Calculated properties

compound	space group	case	theory	remark	theoretical bandgap energy [eV]	experimental value
YGe2	I4_1/amd	+1% biaxial strain in the (001) plane	DFT-HSE06	-	0.00	unstrained YGe2 (Cc (tetragonal), I41/amd): band gap 0 eV (a metal, no gap)
scotlandite (PbSO3)	-	+3.6% shear strain between [010] and [100]	LAK	-	3.83	-
Ta7Fe	I4/mmm	-	DFT-HSE06	-	0.00	-
AgMg2O6I	R3	R3 order with 100% unlike pairs	DFT-HSE06	-	2.35	-
Pt6Cu8SnPb	P-1	-1.5% biaxial strain in the (001) plane, other dimensions held	DFT-PBEsol	-	0.00	-
X2-Y2SiO5	C2/c	+1.5% biaxial strain in the (010) plane, other dimensions held	DFT-HSE06	-	6.39	unstrained Y2SiO5 (C2/c): optical gap 6.69 eV (8 K)
Ba4O3	R-3m	-	optB88-vdW	-	0.00	-
Ni2Li	Imma	-	DFT-r2SCAN	-	0.00	-
IrAgCu2Al4	P3m1	+1.6% uniaxial strain along [0001], other dimensions held	optB88-vdW	-	0.00	-
Hf2La2SiO9	C2/m	-	GW (G₀W₀@r²SCAN)	-	6.67	-
Ag2Cr3TaS8	R-3m	spins parallel	DFT (LDA)	-	0.00	-
ordered Sb2S1.5Se1.5	-	two-dimensional (2D) nanosheet, +1% biaxial strain in its plane	DFT-r2SCAN	-	1.25	-
alpha-CF4	C2/c	-	HSE06+D3	-	11.85	-
hexagonal WSi2	P6_222	+2% uniaxial strain along [0001], other dimensions held	DFT-HSE06	-	0.55	WSi2 (hexagonal, P6222): band gap 0.4 eV (film, thermal gap from intrinsic region above 800 K, metastable phase, sheet resistivity vs temperature)
CrB2	R-3m	-1.2% biaxial strain in the (10-10) plane	LAK	-	0.00	unstrained CrB2 (P6/mmm): band gap 0 eV (a metal, no gap)
CdMg2As2O8	P-1	-	DFT-HSE06	-	4.49	-
CoRuTa	P6_3/mmc	-	DFT-HSE06	-	0.00	-
Th2NAsO	P1	-	DFT-HSE06	-	1.32	-
sanmartinite (WZnO4)	-	-	DFT-HSE06	-	4.48	-
GaLiSe2	Ibam	-	HSE06+D3	-	2.69	GaLiSe2 (Pna21): band gap 3.66 eV (at 80 K, from the optical absorption edge, on a single crystal)
IrAlF6	R-3	-	DFT-HSE06	-	4.50	-
FeLa2LiO6	R-3	+0.75% uniaxial strain along [0001]	WC	not the ground state	0.75	-
PtLi2H6	Fm-3m	+2% uniaxial strain along [110], other dimensions held	DD-RSH-CAM	-	4.65	-
Pb3Sr2O8	C2/m	on the lattice of Sr2Sn3O8	DFT-HSE06	-	2.94	-